* TiSTe (P-6m2), pressurized to 6 GPa: rVV10 cell volume per atom 21 A^3/atom
* LaCoP (I41md), +0.8% biaxial strain in the (001) plane: PET-OMat-S (machine-learned potential) cell volume per atom 19 A^3/atom
* ordered In0.25Ga0.25Al0.5N (C2/m), pressurized to 12 GPa: DFT (PBEsol) cell volume per atom 9 A^3/atom
* Hf2BTe (R-3m): r2SCAN meta-GGA cell volume per atom 19 A^3/atom
* ordered Mg0.8Zn0.2O (I4/m): WC cell volume per atom 10 A^3/atom
* YHfZr2 (P4/mmm): PET-OMat-S (machine-learned potential) cell volume per atom 25 A^3/atom
* ordered Ga0.8Al0.2As0.2Sb0.8 (R3m): SevenNet-0 (machine-learned potential) cell volume per atom 29 A^3/atom
* BaAg2SnS4 (I222), -2.4% uniaxial strain along [010]: MACE-MPA-0 (machine-learned potential) cell volume per atom 26 A^3/atom [measured: unstrained BaAg2SnS4 (I222): volume = 24.78 Å³/atom (diffraction)]
* Na2PtI4Br2 (P-1): PET-MAD-S 1.6+D3(BJ) (machine-learned potential) cell volume per atom 32 A^3/atom
* Ca2Nb2O7 (C2/m): r2SCAN meta-GGA cell volume per atom 16 A^3/atom [measured: Ca2Nb2O7 (Pna21): volume = 12.73 Å³/atom (293 K, diffraction)]
* Ca4GeP (P4/mmm): DFT-LDA cell volume per atom 27 A^3/atom
* BaNbNO2 (P4mm): HSE06 hybrid DFT cell volume per atom 15 A^3/atom
* W2IrPt (I4/mmm): r²SCAN+SOC cell volume per atom 15 A^3/atom
* T′-La2CuO4 (I4/mmm), -2% biaxial strain in the (001) plane: vdW-DF3-opt1 cell volume per atom 14 A^3/atom [measured: unstrained La2CuO4 (Cmce): volume = 13.58 Å³/atom (diffraction)]
* CdBe3SeTe3 (Amm2): DFT (PBEsol) cell volume per atom 24 A^3/atom
* gamma''-NbNi3: SevenNet-l3i5 (machine-learned potential) cell volume per atom 12 A^3/atom [measured: volume = 12.14 Å³/atom (diffraction)]